Computed values

| Crystal | Symmetry | Case | Functional | Remark | Result | experiment |
|---|---|---|---|---|---|---|
| Hf3S3Se2Te | - | neutral sulfur vacancy in a sheet, 36-atom cell | HSEsol | doubtful | net spin magnetization integrated over the cell 0.000 μ_B | - |
| MnFe2Co3 | Cmmm | (010) surface, 8.0 Å film | DFT (PBEsol) | - | mean distance to the closest neighbouring atom 2.370 angstrom; extent of the slab's atomic coordinates along the surface normal 6.238 angstrom; shortest interatomic distance 2.329 angstrom | - |
| CoCu3Al6 | P3m1 | mercury-on-aluminum substitution (site 6 of 6), 1 in 18 | r2SCAN+rVV10 | - | electronic density of states near the Fermi level (within about 0.4 eV) 0.198 states/eV per atom | - |
| MgAlFe2Ni4C2 | I4/mmm | - | PBEsol+DMFT | - | maximum PM-phase persistent d-shell moment 0.593 μ_B; largest equal-time local magnetic moment of any d shell 1.794 μ_B; quasi-particle mass in units of the bare band mass 1.812 | - |
| NiTi | Pnma | (010) face, 8.1 Å film | SevenNet-l3i5 (machine-learned potential) | - | surface energy per unit area 1.4 J m-2 | - |
| Lu2ZrO5 | - | (001)-oriented slab, about 11 Å thick (on the ordered crystal's own axes) | MS1 | - | ionization energy 4.6 eV | - |
| Zr2N2AtI | C2/c | - | r2SCAN+rVV10 | doubtful: it includes the strain energy of another functional's geometry | energy of mixing ΔE_mix (reference states: ZrNAt and ZrNI, both in space group Pmmn) -0.401 meV atom⁻¹ | - |
| Co2Ni | - | (001)-oriented slab, about 10 Å thick ({100} on the underlying cubic axes), with Fe for the outermost Co | hybrid DFT (HSE06) | - | calculated band gap 0.0 eV | - |
| BaCa2Mg | P4/mmm | (110) face, 11.1 Å film | hybrid DFT (HSE06) | doubtful: it includes the strain energy of another functional's geometry | surface energy per unit area 0.4 J m-2 | - |
| Sn5Se4 | P21/c | (010) face, 8.5 Å film | DFT (LDA) | - | calculated band gap 0.0 eV | - |
| Co6BSiGe | P-6 | - | DFT (PBEsol) | - | theoretical density 8.533 g/cm^3; mean distance to the closest neighbouring atom 2.192 angstrom; unit-cell edge length a 6.276 angstrom; lattice parameter c 2.654 angstrom; mean Si–neighbor distance (11 nearest neighbors) 2.407 angstrom; mean Ge–neighbor distance (11 nearest neighbors) 2.453 angstrom | - |
| YSc4 | I4/m | (110) face, 10.4 Å film | DFT (PBEsol) | - | surface energy per unit area 1.4 J m-2 | - |
| VPt3 | Pm-3m | hafnium-on-vanadium substitution, 1 in 8 | DFT (r2SCAN) | - | energy of substitution -2.2 eV | - |
| In2Al2PAs3 | P-4m2 | - | r2SCAN+rVV10 | - | calculated largest Eg near the Fermi energy 1.399 eV; calculated occupied-unoccupied gap 1.399 eV | - |
| LiCu3ZrTe4 | P-43m | - | DFT (PBEsol) | - | calculated band gap 1.3 eV | - |
| rutile MgF2 | - | calcium-on-magnesium substitution, 1 in 8 | hybrid DFT (HSE06) | - | unit-cell edge length a 4.722 angstrom; lattice parameter c 3.115 angstrom; ⟨d⟩ from the doped site to its 6 NNs 2.199 angstrom; ΔV_atom/V_atom 5.562 % | - |
| Sc3Ge4 | Cmcm | neutral Ge vacancy (next to 3 Ge and 6 Sc), 42-atom cell | r2SCAN+rVV10 | - | electronic density of states near the Fermi level (within about 0.4 eV) 0.396 states/eV per atom | - |
| Sr2IrN2 | I4/mmm | - | vdW-DF2 | - | electronic density of states near the Fermi level (within about 0.4 eV) 0.595 states/eV per atom | - |
| NaAg3S2 | Fd-3m | neutral Ag-on-Na antisite, 24-atom cell, from the pure elements | AM05 | doubtful: it includes the strain energy of another functional's geometry | formation energy 2.2 eV | - |
| A15 Nb3Ga | Pm-3n | - | MS2 | - | calculated band gap 0.0 eV | band gap = 0 eV (a metal, no gap) |
| ZrNbNiP | P21/m | - | DFT (r2SCAN) | - | volume 16 A^3/atom | - |
| BaCa3Sr4Cd8 | R3m | - | hybrid DFT (HSE06) | - | calculated band gap 0.0 eV | - |
| Ca2Cu2Ga | - | (100)-oriented slab, about 8 Å thick, with Ba for the outermost Ca | GAM | - | calculated band gap 0.0 eV | - |
| HfNi2Si2 | P4/nmm | (100) face, 3.7 Å film | vdW-DF2 | doubtful: it includes the strain energy of another functional's geometry | surface energy per unit area 1.3 J m-2 | - |
| AgSn2Bi | Cmcm | (001) face, 8.5 Å film | DFT (LDA) | doubtful | work function φ 4.5 eV | - |
| SrRuOsO6 | P312 | (11-20) face, 5.3 Å film | mBEEF | - | maximum local spin moment 0.401 μ_B | - |
| L12 Pt3In | Pm-3m | tungsten-on-indium substitution, 1 in 8 | DFT (r2SCAN) | - | unit-cell edge length a 4.005 angstrom; ⟨d⟩ from the doped site to its 12 NNs 2.757 angstrom; ΔV_atom/V_atom -0.734 % | - |
| Hf2Ga2Al | Fdd2 | (100) face, 7.0 Å film | DFT (PBEsol) | - | surface energy per unit area 1.9 J m-2 | - |
| ZrTa2WC4 | I-4m2 | - | PET-MAD-S 1.6 (machine-learned potential) | - | volume 11 A^3/atom | - |
| SnGaF5 | C2/c | Bi substituting for Sn, 1 in 4 | AM05 | - | calculated largest Eg near the Fermi energy 1.933 eV; calculated occupied-unoccupied gap 0.389 eV | - |
| Heusler MnCo2Ge | - | sodium-on-germanium substitution, 12.5% Na | PBEsol+DMFT | - | maximum PM-phase persistent d-shell moment 3.386 μ_B; largest equal-time local magnetic moment of any d shell 3.568 μ_B | - |
| SnCl2 | C2/m | 2D form, 2 layers | r2SCAN+rVV10 | doubtful: the cells may differ in a second way, such as a distortion that only some of them made, so their differences needn't come from the stated change | ionization energy 6.5 eV | SnCl2 (Pnma): ionisation energy = 6.6 eV (film, UPS) |